DFT results

crystal	space group	system	expt.	theory	result
Bi2O11Ra6	C2/c	-	-	DFT-HSE06	calculated band gap 2.86 eV
mercury(II) telluride (HgTe)	Pnma	-	HgTe (F-43m): density = 8.1 g/cm³	rev-vdW-DF2	density 8.52 g/cm³; energy above competing phases 71 meV/atom
Fe3MoO6	Pna2_1	-	-	r²SCAN+U	bulk modulus 174 GPa
Ag2Ti	P6/mmm	-	-	r²SCAN+D4	calculated band gap 0.00 eV
Co2Ru2SbSc2Sn	P4mm	-	-	DFT-r2SCAN	bulk modulus 162 GPa
SiO2	Cmcm	no spin	SiO2 (cristobalite): cohesive energy = 1845 kJ/mol; SiO2 (phase not stated): density = 2.65 g/cm³ (crystalline)	r²SCAN+rVV10	density 2.42 g/cm³; cohesive energy 6.52 eV/atom
Ba2BiSbO6	Fm-3m	-	volume = 15.79 Å³/atom (diffraction)	DFT-r2SCAN	volume 15.8 Å³/atom
Pb2PdSe	R-3m	-	-	HSE06 with spin-orbit coupling	narrowing of HSE06's band gap by spin-orbit coupling 0.00 eV; band gap by HSE06 without spin-orbit coupling 0.00 eV
As2NiY2	P6_3/mmc	-	-	DFT-r2SCAN	density 6.22 g/cm³; energy above competing phases 36 meV/atom; cohesive energy 5.14 eV/atom; states at Fermi level 0.24 per eV per atom
Co2NiPt	Cmcm	-	-	DFT-r2SCAN	energy of formation -0.12 eV/atom
CuHfO6Y2	C2/m	-	-	DFT-r2SCAN	density 6.57 g/cm³; energy above competing phases 53 meV/atom; cohesive energy 6.76 eV/atom
CCr6	Pmmm	-	-	DFT-r2SCAN	largest atomic moment 2.54 μB; magnetisation 0.00 T; size of the spin polarisation at Fermi level 0.00 %; lead of parallel spins over the best other order -179 meV per magnetic atom